[r²SCAN+U shifted to the HSE06 gap] CaMg14FeO16 in P4/mmm: ordinary index no at 589 nm (E ⊥ c) = 1.77, refractive index nc at 589 nm = 1.79
[r²SCAN+rVV10 shifted to the HSE06 gap] CaBr2·H2O in Pnma, orthorhombic: real part of the refractive index for E ∥ a at 589 nm = 1.85, n (E ∥ b, λ = 589 nm) = 1.88, refractive index nc at 589 nm = 1.88
[r²SCAN shifted to the HSE06 gap] Tl2HgF8 in C2/m, monoclinic: n (E ∥ b, λ = 589 nm) = 1.68, principal refractive index at 589 nm (axis inclined 27° to c) = 1.70, principal refractive index at 589 nm (17° from a) = 1.77
[r²SCAN shifted to the HSE06 gap] Gd4Hf3O12 in P-1: principal refractive index at 589 nm (axis inclined 42° to c) = 2.01, principal refractive index at 589 nm (36° from a) = 2.03, index of refraction at 589 nm along a principal axis tilted 31° from b = 2.05
[r²SCAN+rVV10 shifted to the HSE06 gap] KTl2CdCl5 in Immm, orthorhombic: real part of the refractive index for E ∥ a at 589 nm = 1.89, n (E ∥ b, λ = 589 nm) = 1.89, refractive index nc at 589 nm = 1.97
[r²SCAN+rVV10 shifted to the HSE06 gap] KNaHg2Br6 in R-3, rhombohedral: ordinary index no at 589 nm (E ⊥ c) = 2.02, refractive index nc at 589 nm = 1.70
[r²SCAN shifted to the HSE06 gap + spin-orbit coupling] Cs2CdI3Cl in Immm, orthorhombic: real part of the refractive index for E ∥ a at 589 nm = 1.89, n (E ∥ b, λ = 589 nm) = 2.00, refractive index nc at 589 nm = 2.01
[r²SCAN shifted to the HSE06 gap] Bi2Cu2O2TeS in P4mm, tetragonal: ordinary index no at 589 nm (E ⊥ c) = 4.63, refractive index nc at 589 nm = 4.41
[r²SCAN shifted to the HSE06 gap] CsAlTiO4 in Imm2, orthorhombic: real part of the refractive index for E ∥ a at 589 nm = 1.71, n (E ∥ b, λ = 589 nm) = 1.70, refractive index nc at 589 nm = 1.73 [lab value: CsAlTiO4 (alloy, Imma): refractive index 1.725 (at 589 nm, middle principal value, immersion)]
[r²SCAN+rVV10 shifted to the HSE06 gap] CsRb(NH2)2 in Pm, monoclinic: n (E ∥ b, λ = 589 nm) = 1.64, index of refraction at 589 nm almost perpendicular to the ab-plane = 1.67, principal refractive index at 589 nm (4° from a) = 1.74
[r²SCAN+U+rVV10 shifted to the HSE06 gap] RbCuCoCl4 in P21/m: n (E ∥ b, λ = 589 nm) = 1.74, index of refraction at 589 nm for light polarized perpendicular to the ab-plane = 1.75, real part of the refractive index for E ∥ a at 589 nm = 1.89
[r²SCAN shifted to the HSE06 gap] Na3US4 in P2/c: real part of the refractive index for E ∥ a at 589 nm = 2.24, n (E ∥ b, λ = 589 nm) = 2.37, index of refraction at 589 nm for light polarized perpendicular to the ab-plane = 2.42
[r²SCAN shifted to the HSE06 gap] Na3Zn2SbO6 in C2/m: index of refraction at 589 nm for light polarized perpendicular to the ab-plane = 1.78, n (E ∥ b, λ = 589 nm) = 1.85, real part of the refractive index for E ∥ a at 589 nm = 1.85
[r²SCAN+U shifted to the HSE06 gap] Mg7NiSi4O16 in P-1: principal refractive index at 589 nm (axis inclined 19° to c) = 1.65, index of refraction at 589 nm along a principal axis tilted 24° from b = 1.66, principal refractive index at 589 nm (16° from a) = 1.68
[r²SCAN shifted to the HSE06 gap] AmTaF7 in P21/m, monoclinic: principal refractive index at 589 nm (axis inclined 29° to c) = 0.50, n (E ∥ b, λ = 589 nm) = 0.76, principal refractive index at 589 nm (33° from a) = 0.89
[r²SCAN shifted to the HSE06 gap] Mg3IrO6 in R-3: ordinary index no at 589 nm (E ⊥ c) = 3.39, refractive index nc at 589 nm = 3.12
[r²SCAN+U shifted to the HSE06 gap] ZnMnSi2O6 in C2/c, monoclinic: principal refractive index at 589 nm (9° from a) = 1.69, n (E ∥ b, λ = 589 nm) = 1.70, index of refraction at 589 nm almost perpendicular to the ab-plane = 1.74
[r²SCAN+rVV10 shifted to the HSE06 gap] CaB5O8(OH)·H2O in P21/c, monoclinic: n (E ∥ b, λ = 589 nm) = 1.55, principal refractive index at 589 nm (axis inclined 5° to c) = 1.56, refractive index nearly perpendicular to (100) at a wavelength of 589 nm = 1.61
[r²SCAN shifted to the HSE06 gap] SrPtPoO6 in P312, trigonal: ordinary index no at 589 nm (E ⊥ c) = 2.70, refractive index nc at 589 nm = 2.11
[r²SCAN+rVV10 shifted to the HSE06 gap] Cs2Pu2ZrS6 in C2/m, monoclinic: index of refraction at 589 nm almost perpendicular to the ab-plane = 2.16, principal refractive index at 589 nm (23° from a) = 2.55, index of refraction at 589 nm along a principal axis tilted 23° from b = 2.64
[r²SCAN shifted to the HSE06 gap] Sr3ScIrO6 in R-3c: ordinary index no at 589 nm (E ⊥ c) = 2.07, refractive index nc at 589 nm = 2.27
[r²SCAN+U+rVV10 shifted to the HSE06 gap] KCaMoCl6 in P-31c: ordinary index no at 589 nm (E ⊥ c) = 1.79, refractive index nc at 589 nm = 1.76
[r²SCAN+U shifted to the HSE06 gap] LaCr2CmO6 in Pmc21: real part of the refractive index for E ∥ a at 589 nm = 2.23, n (E ∥ b, λ = 589 nm) = 2.25, refractive index nc at 589 nm = 2.24
[r²SCAN+U+rVV10 shifted to the HSE06 gap] CaInVCl6 in P312, trigonal: ordinary index no at 589 nm (E ⊥ c) = 1.87, refractive index nc at 589 nm = 2.05